V2Mn3CoGa2 (R3m) by revTPSS (remark: doubtful: it includes the strain energy of another functional's geometry) => ΔH_f -0.34 eV atom⁻¹
NaNdS2 (R-3m), -1% biaxial strain in the (0001) plane by PET-OMat-S+D3(BJ) (machine-learned potential) => strain-induced change in total energy 1.683 meV per atom, average in-plane normal stress (+ tensile, − compressive) -1.146 GPa
PbCaZrTiO6 (F-43m) by MACE-MPA-0 (machine-learned potential) => min. optical phonon freq. at Γ (imag. as negative) -190.9 1/cm
bcc Ta by GGA-PBE => second-order elastic constant C44 76.38 GPa; vs expt.: C44 = 81.82 GPa (single crystal, 300 K)
Ag2In (Pmm2), +2.4% biaxial strain in the (100) plane by PBE+D3 (remark: doubtful) => strain-induced change in total energy 7.458 meV per atom
Ni3Sn2Bi2 (Cm), ε_[100] = -1%, uniaxial by GGA-PBE => d_max from Ni to its first coordination shell 3.141 Å, mean transverse strain ε_trans 0.273 %
In3GaAsBi3 (Pmm2) by GGA-PBEsol => ΔH_f 0.03 eV atom⁻¹
Fe2CoPt (Pmmm) by EAM (force field) => min. optical phonon freq. at Γ (imag. as negative) 86.82 1/cm
SnTe2, sheet by GGA-PBE => min. optical phonon freq. at Γ (imag. as negative) 68.71 1/cm
TiNbN2 (Imma) by GGA-PBEsol => ΔH_f -1.59 eV atom⁻¹
Ag3Au5 (I4/mmm) by GGA-PBE => cell volume per atom 17.8 Å^3/atom
hexagonal-diamond Ge (P63/mmc), +2.4% shear strain between [11-20] and [0001] by GGA-PBEsol => strain-induced change in total energy 1.506 meV per atom, shear stress component 0.873 GPa
CoNi2Cu2 (I4/mmm) by MACE-MPA-0 (machine-learned potential) => ΔH_f 0.09 eV atom⁻¹
YCdInO4 (R3m), fixed ScCdInO4 cell by HSE => theoretical electronic band gap 2.71 eV
MoSTe (R3m), ε_[1-100] = -1%, uniaxial by r2SCAN+D3(BJ) => mean transverse strain ε_trans 0.222 %
CuCo2BiO4 (C2/m), 5 GPa by r²SCAN => cell volume per atom 11.0 Å^3/atom
BaLi2SnSe4 (I-42m) by PET-OMat-S (machine-learned potential) (remark: without LO-TO splitting) => highest phonon wavenumber at q = 0 (without LO–TO splitting) 286 1/cm
ScVC2 (R-3m), ε_biax = +0.75% in the (0001) plane by DFT-LDA => cell volume per atom 10.1 Å^3/atom
zinc-blende GaAs (F-43m), ε_biax = -3% in the (001) plane by MACE-MPA-0 (machine-learned potential) => cell volume per atom 23.0 Å^3/atom; vs expt.: unstrained GaAs (F-43m): volume = 22.59 Å³/atom (diffraction)
FeCo3PtNi3 (P-4m2) by WC => density of states within about 0.2 eV of the Fermi energy 1.125 states/eV per atom, spin polarization near E_F -58.06 %, largest local magnetic moment (spin contribution) 2.664 Bohr magnetons
VRuO4 (Cmmm), (001) plane strained biaxially by +2%, remaining dimensions unchanged by GGA-PBE => mean nearest-neighbor separation 1.948 Å, shortest V–neighbor distance in the first coordination shell 1.924 Å, d_max from V to its first coordination shell 1.950 Å
YSc2N3 (Immm), ε_[100] = +1%, uniaxial by GGA-PBEsol => d_max from Sc to its first coordination shell 2.319 Å, mean transverse strain ε_trans -0.193 %
NbW3Mo2 (Amm2), +0.75% uniaxial strain along [010] by PET-MAD-S 1.6 (machine-learned potential) => cell volume per atom 16.2 Å^3/atom
cubic GeTiO3 by vdW-DF-cx => modulus of rigidity (Hill average) 89.07 GPa, E_Hill 231.7 GPa, second-order elastic constant C11 339.8 GPa, second-order elastic constant C12 120.5 GPa, second-order elastic constant C44 77.48 GPa
bct Sn (I4/mmm), ε_[100] = -2.4%, uniaxial by GFN1-xTB (tight binding) => cell volume per atom 19.9 Å^3/atom; vs expt.: unstrained Sn (I4/mmm): volume = 29.51 Å³/atom (diffraction)
L12 NbRu3, ε_biax = -1.6% in the (001) plane by r²SCAN => cell volume per atom 14.3 Å^3/atom
LaPd2 (P6/mmm), -1% biaxial strain in the (0001) plane by PET-OMat-S (machine-learned potential) => cell volume per atom 22.7 Å^3/atom
W3Ru (Pm-3n) by revPBE => theoretical electronic band gap 0.00 eV
In3AsSb2 (P3m1) by PET-OMAD-S (machine-learned potential) => second-order elastic constant C44 17.97 GPa, Poisson's ratio ν_H in the Hill approximation 0.301, Vickers hardness H_V from an empirical formula 3.096 GPa, isotropic aggregate V_P 3.567 km/s, polycrystalline shear wave velocity 1.904 km/s, θ_D from elastic constants 198.5 K
WMo2VS8 (P3m1), -1.5% biaxial strain in the (0001) plane by PBE+D3(BJ) => cell volume per atom 16.7 Å^3/atom
GeSc2Se2Te2 (R-3m), at 4 GPa by r2SCAN+rVV10 => theoretical electronic band gap 0.00 eV
ZnO, sheet by RPBE => largest normal-mode wavenumber at the simulation cell's Brillouin-zone center 549.4 1/cm